AgCd2InSe4 [Cm, No. 8]; DFT-HSE06; calculated band gap 0.74 eV
Zn3Ta2O8 [C2/c, No. 15]; r2SCAN, at 300 K with vibrations; volume at 300 K with vibrations by r2SCAN 11.31 Å³ per atom; vs experiment: volume = 12.26 Å³/atom (diffraction)
SrSn3S4 [R-3m]; the Bethe-Salpeter equation for an X-ray absorption spectrum (on r2SCAN's bands) (remark: at one of S's 2 sites); cross-section at the first peak of the S K edge by the Bethe-Salpeter equation 0.42 Mb
CsSnS3 [P-1, No. 2], gap: G0W0, wavelength: 450, height: 90; MPB, on r2SCAN with the gap of G0W0 from r2SCAN; least pitch of two waveguides at 450 nm 650 nm
Cu2HgGeTe4 [I-4]; r2SCAN+rVV10; net moment 0.00 μB/atom
Ca2BN [C2/m]; DFT-r2SCAN; density 2.20 g/cm³; energy above competing phases 15 meV/atom; cohesive energy 4.61 eV/atom; states at Fermi level 0.29 per eV per atom
RbRhP [P4/nmm]; r2SCAN with the coupling to phonons; Sommerfeld coefficient γ in r2SCAN, with any correction for spin-orbit coupling 4.31 mJ/(mol K²)
Ca4Al6CrO16 [I-4]; DFT-HSE06; calculated least direct gap 4.26 eV